Computed values

compound; space group; theory; bulk elastic modulus [GPa]; experiment
Mg2MnNb2O8; No. 15; DFT-r2SCAN; 142; -
LiTb16P15; No. 229; DFT-PBEsol; 87; -
Sc2IrCd; No. 47; DFT-r2SCAN; 102; -
KV3O7; No. 59; DFT-r2SCAN; 36; -
Nb8FeRh23; No. 123; DFT-PBEsol; 276; -
lithium iridate (Li2IrO3); No. 2; DFT-r2SCAN; 130; Li2IrO3 (C2/m): bulk modulus = 106 GPa (single crystal, synchrotron single-crystal XRD to 3.8 GPa)
Ca2AgGa; No. 38; DFT-r2SCAN; 38; -
NiGaCrO4; P4122; r²SCAN+U; 214; -
SrY2S4; No. 62; DFT-r2SCAN; 63; -
Rb2CdSiTe4; No. 121; r²SCAN+rVV10; 21; -
Mg2Pt3Si; No. 166; DFT-r2SCAN; 166; -
TbPt4Ag; No. 216; DFT-r2SCAN; 187; -